DFT results

PBEsol predicts that ordered Na0.5Li0.5TaS3 [R32, no. 155] (10 GPa) has a cell volume per atom of 18 Å^3/atom.
LDA predicts that KRbFBr [Pmmm] (at 3 GPa) has a cell volume per atom of 23 Å^3/atom.
PBE gives Cu2O [Pn-3m] a cell volume per atom of 13 Å^3/atom. Experiment gives it a volume of 12.97 Å³/atom (diffraction).
CHGNet 0.3.0 (machine-learned potential) gives ordered Sn0.5Ge0.5O2 [Cmmm, no. 65] (-2% (001) biaxial strain) a cell volume per atom of 11 Å^3/atom.
PET-OMat-S (machine-learned potential) gives Al3PAs2 [I-4m2, no. 119] (uniaxial strain ε = +3.6% along [001]) a cell volume per atom of 23 Å^3/atom.
r2SCAN predicts that SnCO4 [P321, no. 150] has a cell volume per atom of 15 Å^3/atom.
EAM (force field) gives AlCuPt2 [P4/mmm, no. 123] (uniaxial strain ε = +3% along [110]) (remark: doubtful: it relaxed to a cell whose proportions differ from the given one's by over 8%) a cell volume per atom of 14 Å^3/atom.
r2SCAN predicts that Cr2O3 [R-3c] (-1% biaxial strain in the (10-10) plane) has a cell volume per atom of 10 Å^3/atom. Experiment gives unstrained Cr2O3 (R-3c) a volume of 9.64 Å³/atom (diffraction).
r2SCAN predicts that Cu5In4Sn [Cm] has a cell volume per atom of 18 Å^3/atom.
PBEsol gives Pb6C5Ge [Pmm2, no. 25] a cell volume per atom of 20 Å^3/atom.
GFN1-xTB (tight binding) gives TiO2 [P3121] a cell volume per atom of 17 Å^3/atom. In experiments on TiO2 (P42/mnm), the volume is 10.40 Å³/atom (diffraction).
AM05 predicts that ThCr2Si2-type Rh2BaAs2 [I4/mmm, no. 139] (uniaxial strain ε = +2% along [100]) has a cell volume per atom of 21 Å^3/atom.
MACE-MPA-0 (machine-learned potential) predicts that Os2KS6 [Fd-3m, no. 227] has a cell volume per atom of 23 Å^3/atom.
PBEsol gives TaBiBa2S6 [Fm-3m, no. 225] (2 GPa) a cell volume per atom of 25 Å^3/atom.
PET-OMat-S (machine-learned potential) predicts that SnPdAg [I4/mmm, no. 139] has a cell volume per atom of 19 Å^3/atom.
PBEsol gives TiGeSi2N4O2 [P1, no. 1] (uniaxial strain ε = -1.2% along [010]) a cell volume per atom of 13 Å^3/atom.
PBEsol predicts that SnHfTe4 [Imma, no. 74] has a cell volume per atom of 31 Å^3/atom.
LDA gives demicheleite-(Br) (BiSBr) [Pnma] (+1.5% uniaxial strain along [010]) a cell volume per atom of 26 Å^3/atom. Experiment gives unstrained BiSBr (Pnma) a volume of 26.00 Å³/atom (diffraction).
PBE predicts that Au6STeCl2 [C2, no. 5] has a cell volume per atom of 24 Å^3/atom.
PBE predicts that TlCdAg2 [Pmm2, no. 25] has a cell volume per atom of 21 Å^3/atom.
PET-OMAD-S (machine-learned potential) predicts that Al2Nb5C3 [R-3m, no. 166] (+2.25% (0001) biaxial strain) has a cell volume per atom of 14 Å^3/atom.
PET-MAD-S 1.6 (machine-learned potential) predicts that marcasite-type iron diselenide [Pnnm, no. 58] has a cell volume per atom of 17 Å^3/atom. Experimentally, it has a volume of 16.61 Å³/atom (diffraction).
r2SCAN gives Ti3SiO8 [Pm, no. 6] a cell volume per atom of 15 Å^3/atom.
PBE predicts that niobium-tin (Nb3Sn) [Pm-3m, no. 221] (3 GPa) has a cell volume per atom of 18 Å^3/atom. Experimentally, Nb3Sn (Pm-3n) at ambient pressure has a volume of 18.42 Å³/atom (diffraction).
r2SCAN predicts that defect chalcopyrite zinc gallium selenide [I-4, no. 82] (-2% (001) biaxial strain) has a cell volume per atom of 24 Å^3/atom.
CHGNet 0.3.0 (machine-learned potential) gives aluminum telluride (Al2Te3) [R-3c, no. 167] a cell volume per atom of 28 Å^3/atom.
revPBE gives Ti6BSnSi [P-6] a cell volume per atom of 16 Å^3/atom.
PBEsol predicts that NaMgP [P63mc] (+0.75% biaxial strain in the (0001) plane) has a cell volume per atom of 25 Å^3/atom.
MACE-MPA-0 (machine-learned potential) gives PbGaAu2Li4 [R3m, no. 160] (-3% (10-10) biaxial strain) a cell volume per atom of 16 Å^3/atom.
PET-OMat-S (machine-learned potential) predicts that GeP2Te4 [I-4m2, no. 119] has a cell volume per atom of 27 Å^3/atom.
MACE-MPA-0 (machine-learned potential) gives Nb2Ta2HfN5 [I4mm, no. 107] (+0.8% (001) biaxial strain) a cell volume per atom of 11 Å^3/atom.
MACE-MPA-0 (machine-learned potential) gives Sr2RuSnO6 [I4/m] (+0.5% uniaxial strain along [001]) a cell volume per atom of 13 Å^3/atom.